Simulation summary

SevenNet-l3i5 (machine-learned potential) gives zinc-blende CdO a volume of 17 Å³/atom. In experiments on CdO (Fm-3m), the volume is 12.95 Å³/atom (diffraction).

GGA-PBEsol gives rhombohedral YTlS₂ (space group R3̄m) a volume of 25 Å³/atom.

MACE-MPA-0 (machine-learned potential) predicts that rhombohedral Al₂PAs (space group R3m) has a volume of 22 Å³/atom.

GGA-PBEsol gives rhombohedral Au₃AsS₃ (space group R3c) a volume of 21 Å³/atom.

PET-MAD-S 1.6 (machine-learned potential) gives cubic Y₄P₂Se₃ (space group P4̄3m) a volume of 32 Å³/atom.

PET-MAD-S 1.6 (machine-learned potential) gives tetragonal Re₂Ta (space group I4/mmm) a volume of 16 Å³/atom.

PBE+D3(BJ) gives triclinic SbI₃Cl₈ (space group P1̄) a volume of 32 Å³/atom. Measurements on SbI3Cl8 (P-1) find a volume of 31.29 Å³/atom (diffraction).

LDA predicts that Sc2ZnO4 (space group Fd-3m) has a volume of 11 Å³/atom.

MACE-MPA-0 (machine-learned potential) gives Hf3TiO8 (space group Immm) a volume of 12 Å³/atom.

GGA-PBEsol gives orthorhombic Pd₂SrGe₂ (space group Fmmm) a volume of 19 Å³/atom.

GGA-PBEsol predicts that tetragonal SnZnSb₂ (space group I4̄2d) has a volume of 31 Å³/atom.

SevenNet-l3i5 (machine-learned potential) predicts that orthorhombic Hf₂Pb₄Sb₂O₁₃ (space group Imm2) has a volume of 15 Å³/atom.